Calculated properties

Q: What does rev-vdW-DF2 give for IrSr₂N₃ in Immm, no. 71?
A: The volume is 15.8 Å^3/atom.

Task: estimate the r²SCAN+rVV10 result for CdSb₂O₄ in C2/m, no. 12.
Answer: largest principal effective mass of holes 18.06 m_0, splitting between the top two valence bands at the VBM 0.16 eV, smallest splitting between the lowest and next conduction bands near the conduction band minimum 0.23 eV and minimum splitting between the top two valence bands near the VBM 0.10 eV

Q: What does DFT-r2SCAN give for ZrSn2S6 in P-3m1?
A: The D_calc is 3.97 g/cm3, the signed distance to the hull of all other phases (positive above) is 0 meV atom⁻¹ and the E_coh is 4.25 eV atom⁻¹.

Task: estimate the r²SCANh result for CdTl₂As₂Te₅ in R3m, no. 160.
Answer: calculated energy gap 0.65 eV

Task: estimate the DFT-HSE06 result for Be₂CuBS₄ in Pc, no. 7.
Answer: calculated smallest valence-to-conduction band separation at the same k-point 3.63 eV, D_calc 3.20 g/cm3 and signed distance to the hull of all other phases (positive above) 26 meV atom⁻¹

Task: estimate the rev-vdW-DF2 result for In₂CaAs₂ in R3̄m, no. 166.
Answer: calculated energy gap 0.00 eV

Task: estimate the r²SCAN, averaged at 300 K result for InZn₂SbO₆ in R3, no. 146.
Answer: mean hole effective mass m_h* 4.15 m_0

Q: What does r²SCAN, from the optical spectrum give for Sr₂N in R3̄m, no. 166?
A: The plasma frequency ω_p of the free electrons is 2.62 eV.

Task: estimate the r²SCAN+rVV10 result for SrBa₂Cl₆ in I4/mmm, no. 139.
Answer: D_calc 3.44 g/cm3, signed distance to the hull of all other phases (positive above) 25 meV atom⁻¹ and E_coh 4.56 eV atom⁻¹

Q: What does r²SCAN, averaged at 300 K give for MgAgTlCl₆ in P312, no. 149?
A: The mean hole effective mass m_h* is 2.69 m_0.

Q: What does r²SCAN+rVV10 give for BiHF6 in P21?
A: The magnetic moment is 0.00 μB/atom.

Task: estimate the r²SCAN+D4 result for BiSbSe₂S in P3m1, no. 156.
Answer: static dielectric constant 113.9

Q: What does PBEsol, Reuss's bound at 300 K give for Gd₃B₂N₄ in Immm, no. 71?
A: The Reuss lower bound on the bulk modulus at room temperature from GGA-PBEsol is 155.5 GPa.

Q: What does DFT-HSE06 give for Ta₄KO₈F₅ in C222₁, no. 20?
A: The calculated smallest valence-to-conduction band separation at the same k-point is 5.44 eV and the bandgap calculated with spin–orbit coupling (SOC) is 5.39 eV.

Q: What does r²SCAN+rVV10 give for PbI₂ in P2₁/m, no. 11 (remark: without LO-TO splitting)?
A: The highest-frequency Γ mode without LO–TO splitting is 106 cm^-1.
Experiment gives PbI2 (P-3m1) a highest zone-centre phonon of 93.97 cm⁻¹ (film, Raman spectroscopy).

Q: What does r²SCAN+rVV10 give for In₂SeS in R3m, no. 160?
A: The largest principal effective mass of holes is 1.95 m_0, the splitting between the top two valence bands at the VBM is 0.99 eV, the smallest splitting between the lowest and next conduction bands near the conduction band minimum is 1.80 eV, the minimum splitting between the top two valence bands near the VBM is 0.90 eV and the average in-plane m_e* is 0.18 m_0.

Task: estimate the DD-r²SCANH with spin-orbit coupling result for GaAgGeSe₄ in I4̄, no. 82.
Answer: calculated energy gap 1.37 eV
Experimentally, Ag0.5Ga0.5Ge0.5Se2 (alloy, I-42d) has a band gap of 1.85 eV (optical absorption).

Task: estimate the r²SCAN+rVV10 result for Pb₃O₄H₂ in C2/c, no. 15.
Answer: D_calc 8.32 g/cm3 and E_coh 4.01 eV atom⁻¹
Experimentally, Pb3O4H2 (P-421c) has a density of 7.592 g/cm³ (given as specific gravity).

Q: What does scattering in proportion to the density of states in r²SCAN with spin-orbit coupling give for NbCsBr₆ in F4̄3m, no. 216 (temperature: 600, doping: 21)?
A: The thermoelectric power for 10²¹ electrons/cm³ at 600 K assuming a relaxation time inversely proportional to the density of states is -140 uV/K and the S (p-type, 10²¹ cm⁻³, 600 K, 1/τ ∝ DOS) is 122 uV/K.

Task: estimate the DD-r²SCANH with spin-orbit coupling result for B-Ta₂O₅.
Answer: lowest direct band-to-band transition energy minus band gap in DD-r2SCANH 0.22 eV

Task: estimate the DFT-HSE06 result for MgSbAsO₆ in P312, no. 149.
Answer: calculated energy gap 4.77 eV

Q: What does AMSET in r²SCAN give for wurtzite GaN in P63mc (temperature: 300, carriers: holes, doping: 18)?
A: The AMSET-calculated thermoelectric power at a hole density of 10¹⁸ cm⁻³ and 300 K is 591 uV/K.

Task: estimate the DFT-HSE06 result for NaK₂BF₆ in Fm3̄m, no. 225.
Answer: ΔE_f -2.71 eV atom⁻¹

Task: estimate the DFT-r2SCAN result for HfTe in P4/nmm.
Answer: phonon contribution to the resistivity at room temperature along the best-conducting axis 69.51 micro-ohm cm, electrical resistivity anisotropy ratio (max/min) 2.14, phonon-limited resistivity at 77 K from the Ziman formula (r2SCAN) 17.14 micro-ohm cm, temperature coefficient of the phonon-limited resistivity at room temperature in r2SCAN 0.35 % per K, Drude momentum relaxation time at room temperature calculated with r²SCAN 9.0 fs and plasma energy ħω_p (r2SCAN) 2.53 eV

Q: What does r²SCAN+D4 give for AuSiP in R3m, no. 160?
A: The calculated energy gap is 1.08 eV.

Q: What does HSE06+D3 give for In₃AsSe₂S in Amm2, no. 38?
A: The calculated smallest valence-to-conduction band separation at the same k-point is 1.60 eV, the D_calc is 5.16 g/cm3 and the signed distance to the hull of all other phases (positive above) is 37 meV atom⁻¹.

Q: What does DFT-r2SCAN give for NiCr₃H₄ in P4/mmm, no. 123 (without spin polarization)?
A: The volume is 6.9 Å^3/atom.

Task: estimate the linear response in PBEsol result for Mg₂LaCa in Fm3̄m, no. 225.
Answer: dimensionless e-ph coupling constant 0.43

Q: What does r²SCAN, of the electrons alone, at long wavelengths give for perovskite ZrBaS₃?
A: The birefringence δ is 0.022 and the index of refraction is 2.879.

Task: estimate the DFT-r2SCAN result for α-CaSiO₃ in C2/c, no. 15.
Answer: magnetic moment 0.00 μB/atom

Q: What does DFT-r2SCAN give for Bi₂RhBa₂ in Imm2, no. 44?
A: The volume is 37.5 Å^3/atom.

Task: estimate the r²SCAN+rVV10 result for In₃Se₂Cl₅ in R3, no. 146.
Answer: signed distance to the hull of all other phases (positive above) 22 meV atom⁻¹ and E_coh 3.18 eV atom⁻¹